First-principles data

Within PBEsol, NbVC in P3m1, #156 (under biaxial strain of +4.5% in the (11-20) plane) is found to have a calculated energy band gap of 0.00 eV. SnO in Pmn21 (+2.4% biaxial strain in the (010) plane, other dimensions held) was studied in HSE06@PBE, where its calculated energy band gap equals 2.22 eV. Measurements on unstrained SnO (P4/nmm) find a band gap of 0.7 eV (indirect, approximate). ordered Sc0.25Al0.75N in P3m1, #156 (under 4 GPa pressure) was studied in GW (G₀W₀@PBE), where its calculated energy band gap equals 4.45 eV. Within GFN1-xTB (tight binding), ordered Ge0.5Si2.5N4 in Pm, #6 (under biaxial strain of +3% in the (001) plane) is found to have a calculated energy band gap of 3.54 eV. Cu2AuIn in F-43m, #216 was studied in SCAN, where its calculated energy band gap equals 0.00 eV. Within PBE, HfMoSi in Pnma, #62 (applied [100]–[010] shear of +1.12%) is found to have a calculated energy band gap of 0.00 eV. MgZn2O3 in Cmc21, #36 (under biaxial strain of -3% in the (001) plane) was studied in LDA, where its calculated energy band gap equals 1.61 eV. When MgZn2O3 (alloy, P63mc) is measured, the band gap is 3.99 eV (film, optical transmission). MgCdSn2As4 in I-4, #82 was studied in mBJ, where its calculated energy band gap equals 0.85 eV. Si3GeO8 in C2 (on the lattice of SnSi3O8) was studied in PBE+D3, where its calculated energy band gap equals 4.63 eV. Mg2AsCl in R3m (+1.5% biaxial strain in the (0001) plane) was studied in PBE+D3 (remark: doubtful: so small a gap may close between the k-points), where its calculated energy band gap equals 0.04 eV. HfZr2TiO8 in Cmmm, #65 was studied in LDA, where its calculated energy band gap equals 2.43 eV. ordered Zr0.75Ti0.25Se2 in Pmm2, #25 was studied in PBEsol, where its calculated energy band gap equals 0.23 eV. Within LDA, 2H-SiC (input structure: wurtzite (B4)) is found to have a calculated energy band gap of 2.12 eV. When SiC (P63mc) is measured, the band gap is 3.2 eV (2H). WBiI in P-6m2, #187 (under 4 GPa pressure) was studied in revPBE, where its calculated energy band gap equals 0.00 eV. ordered Hg0.5Zn0.5Se in P3m1, #156 (P3m1 configuration, 12% heteroatomic pairs) was studied in HSE06, where its calculated energy band gap equals 0.37 eV. Zn2HfSiO6 in R3, #146 (under 4 GPa pressure) was studied in PBEsol, where its calculated energy band gap equals 3.55 eV. Within PBE, IrCo2Pt in C2/m, #12 ((001) biaxial strain, ε∥ = +2%, ε⊥ = 0) is found to have a calculated energy band gap of 0.00 eV. Within PBEsol, MgAuF3 in Pm-3m, #221 is found to have a calculated energy band gap of 0.00 eV. Within HSE06@PBE, ordered Ge0.5Si0.5S2 in I-4, #82 (under biaxial strain of -1% in the (001) plane) is found to have a calculated energy band gap of 3.36 eV. Within PBE0@PBE, SnGeSi2O8 in Pmmm, #47 ((001) biaxial strain, ε∥ = +3%, ε⊥ = 0) is found to have a calculated energy band gap of 3.87 eV. AuGaGeSe4 in I-4 (+4.5% shear strain between [001] and [100]) was studied in LDA, where its calculated energy band gap equals 0.37 eV. Cd3Be3SSe5 in P3m1, #156 (under biaxial strain of -4.5% in the (0001) plane) was studied in r²SCAN, where its calculated energy band gap equals 0.74 eV. KLiO8Br2 in R-3m, #166 (under 5 GPa pressure) was studied in LAK, where its calculated energy band gap equals 3.65 eV. BaB2S4 in Cc, #9 (under biaxial strain of -1.2% in the (100) plane) was studied in RPBE, where its calculated energy band gap equals 2.65 eV. Ni2PBr in P-6m2, #187 was studied in PBE, where its calculated energy band gap equals 0.00 eV. TaVCN in Pmm2, #25 (+0.75% strain applied along the [100] axis) was studied in rSCAN, where its calculated energy band gap equals 0.00 eV. LaYS3 in P3m1, #156 (-0.5% strain applied along the [11-20] axis) was studied in PBEsol, where its calculated energy band gap equals 2.01 eV. Measurements on unstrained LaYS3 (P21/m) find a band gap of 2.0 eV (at an unstated temperature). Within r²SCAN, K3LiCr2O8 in P-3m1, #164 is found to have a calculated energy band gap of 3.03 eV. Sc2InN3 in P4/mmm (+3% uniaxial strain along [001]) was studied in PBE, where its calculated energy band gap equals 0.25 eV. Pd5NiGe3 in Amm2, #38 (under biaxial strain of -1.6% in the (001) plane) was studied in TPSS, where its calculated energy band gap equals 0.00 eV. Within HSE06@PBE, Sr2MgWO6 in I4/m, #87 (-0.8% strain applied along the [001] axis) is found to have a calculated energy band gap of 4.84 eV. In the lab, unstrained Sr2MgWO6 (I4/m) shows an optical gap of 3.6 eV (onset of absorption, approximate). Within HSE06@PBE, ZnPb3O4 in P4mm, #99 (+1% strain along the [100] axis, no transverse cell relaxation) is found to have a calculated energy band gap of 2.40 eV.